DFT results

crystal; symmetry; system; theory; remark; result; measured
Cu2O; Pn-3m; -; DFT (PBE); without LO-TO splitting; ω_max(Γ) 620 1/cm; highest zone-centre phonon 605 cm⁻¹ (cuprite, single crystal, infrared reflectance with Kramers-Kronig transformation)
OsRuB4; Pmm2; +2% biaxial strain in the (001) plane; MACE-MPA-0 (machine-learned potential); -; atomic volume 9.2 A^3/atom; -
h-boron nitride; P6_3/mmc; -1.5% isotropic strain within the (0001) plane; rev-vdW-DF2; -; "total energy per atom referenced to zero strain 14.12 meV per atom; average in-plane stress (tensile positive) -17.32 GPa"; -
VCoSi; F-43m; -; DFT (PBEsol); without LO-TO splitting; ω_max(Γ) 374 1/cm; -
Ga2TeSe; -; free-standing 2D crystal; DFT (LDA); -; calculated bandgap energy 1.19 eV; -
rhombohedral BiAlO3; R3c; -0.75% biaxial strain in the (0001) plane; HSE06@PBE; -; calculated min. direct gap 4.065 eV; -
Fe9PtPd2; Cmmm; -; EAM (force field); -; lowest optical phonon frequency at Γ (imaginary shown as negative) 58.59 1/cm; -
WMoS2Se2; P-3m1; -; hybrid DFT (HSE06); -; calculated bandgap energy 0.83 eV; WMoS2Se2 (alloy, P63/mmc): optical gap 1.74 eV (nanostructure, UV-Vis absorbance)